DFT results

With optB88-vdW, we obtain for MnPd (Pm-3m) a formation energy of -0.29 eV per atom.
With vdW-DF-cx, we obtain for blue gold (In₂Au) a G_iso of 20.0 GPa, an effective isotropic Young modulus Y of 54.3 GPa, an effective isotropic Poisson ratio of 0.361, an elastic stiffness coefficient c11 of 88.9 GPa, an elastic stiffness coefficient c12 of 53.0 GPa and an elastic stiffness coefficient c13 of 53.0 GPa.
Calculations on Y3Ga5O12 (Ia-3d) with PBEsol, Reuss's bound at 300 K, on the crystal relaxed again in that yield a K0 of 162 GPa. Experimentally, it has a bulk modulus of 175 GPa (garnet, single crystal, from measured elastic constants, Brillouin scattering).
Calculations on EuAuSb (P63/mmc) with GGA-PBEsol yield a net magnetization of 2.33 Bohr magnetons per atom. In the lab, it shows a saturation moment per atom of 2.273 μB (single crystal, in a saturating field, in the basal plane, Isothermal magnetization at 2 K).